compound	symmetry	case	lab value	theory	remark	result
Ca2BiTaO6	R-3	-	-	SevenNet-0 (machine-learned potential)	-	shear modulus (Hill average) 55.38 GPa; Young's modulus (Hill average) 145.0 GPa; elastic constant C11 228.5 GPa; elastic constant C12 114.1 GPa; elastic constant C13 79.28 GPa; elastic constant C33 166.3 GPa
ordered Mg1.5Hg0.5PbS3	P3m1	at the lattice parameters of Mg3Cd2HgS6	-	DFT (PBEsol)	without LO-TO splitting	highest zone-center phonon frequency 417 cm-1
delafossite copper aluminum oxide	R-3m	-	-	DFT (r2SCAN)	-	lowest optical phonon at the zone centre (negative if imaginary) 157.5 cm⁻¹
L12 Fe3Pt	Pm-3m	+2.4% biaxial strain parallel to (110)	unstrained Fe3Pt (Pm-3m): volume = 12.97 Å³/atom (diffraction)	DFT (PBEsol)	-	volume 12.7 Å³/atom
BaPd2Sn	R-3m	-	-	AM05	-	theoretical band gap 0.00 eV
BaPtAu4	Cmmm	-	-	DFT (r2SCAN)	-	mean distance from Au to its 6 nearest neighbours 2.820 Å
LaCo2Si2	I4/mmm	at the lattice parameters of LaOs2Si2	-	BEEF-vdW	-	net magnetic moment 0.26 μB/atom
Ba2Zn3CdO6	C2	-	-	MACE-MPA-0 (machine-learned potential)	-	shear modulus (Hill average) 40.67 GPa; Young's modulus (Hill average) 105.4 GPa; highest zone-centre vibration of the computed cell 514.7 cm⁻¹; energy of mixing from BaZn2O3 and BaCd2O3 in the Immm structure 15.01 meV/atom; Poisson's ratio (Hill average) 0.296; longitudinal speed of sound in a polycrystal 4.692 km/s
ScAg2Al3	P6/mmm	at the lattice parameters of ScCu2Al3	-	hybrid DFT (HSE06)	-	theoretical band gap 0.00 eV
Cs2KAlCl6	Fm-3m	-	-	DFT (PBEsol)	-	bulk modulus 21 GPa
ZnHgSe2	Cm	-	-	DFT (r2SCAN)	-	theoretical smallest direct gap 0.403 eV
Rb2K2OBr2	I4/mmm	-	-	hybrid DFT (HSE06)	-	theoretical band gap 2.14 eV
ordered Sn0.5Ge0.5Se0.5Te0.5	R3m	-	-	WC	doubtful: it includes the strain energy of another functional's geometry	formation energy -0.25 eV/atom
BaZnOTe	P3m1	-	-	DFT (PBEsol)	-	formation energy -1.64 eV/atom
CrCu3TeSe3	R3m	-	-	HISS	-	density of states within about 0.4 eV of the Fermi level 0.318 states/eV per atom; spin polarisation near the Fermi level 63.96 %; largest spin moment on one atom 2.911 μB; energy of mixing from CrCu3Se4 and CrCu3Te4 in the P-43m structure 0.934 meV/atom
PdAgZnIn	F-43m	-	-	HSE12	-	elastic constant C44 52.79 GPa; Poisson's ratio (Hill average) 0.389
NbCu2	Immm	-	-	SOGGA	-	lowest optical phonon at the zone centre (negative if imaginary) 127.7 cm⁻¹
MgNi2Al	P63/mmc	-	-	DFT (r2SCAN)	-	theoretical band gap 0.00 eV
Rb2AuI	R-3m	-	-	hybrid DFT (HSE06)	-	theoretical band gap 3.50 eV
silver aluminum sulfide	R3m	-	AgAlS2 (P3m1): volume = 18.14 Å³/atom (diffraction)	DFT (PBEsol)	-	volume 18.0 Å³/atom
Mn5Al2	R-3m	-	-	DFT (PBEsol)	doubtful	net magnetic moment 0.04 μB/atom
zinc-blende indium antimonide	F-43m	(001) in-plane biaxial strain of +3%, no out-of-plane cell relaxation	unstrained InSb (F-43m): band gap = 0.16 eV	DFT (PBEsol)	-	theoretical band gap 0.00 eV
rock-salt lanthanum monoselenide	-	-	-	optPBE-vdW	-	density of states within about 0.4 eV of the Fermi level 0.635 states/eV per atom
GeSiCSn	Cc	external pressure of 5 GPa	-	DFT (PBEsol)	without LO-TO splitting	highest zone-center phonon frequency 791 cm-1